Simulation summary

In the lab, unstrained GaS (P63/mmc) shows a smallest direct gap of 3.05 eV. We ran HSE06@PBE on hexagonal GaS (uniaxially strained by -1.5% along [1-100]) and found that its calculated smallest direct gap is 2.701 eV. When Al2Ga3In3N8 (Cm) (+3% biaxial strain parallel to (100), zero out-of-plane strain) is calculated with DFT (LDA), the calculated smallest direct gap is 0.710 eV.